{"formula": "orthorhombic scandium monotelluride", "sg": "Cmcm, orthorhombic", "xc": "GGA-PBEsol", "mean atomic volume [Å^3/atom]": 24.4, "experiment": "ScTe (P63/mmc): volume = 24.71 Å³/atom (293 K, diffraction)"}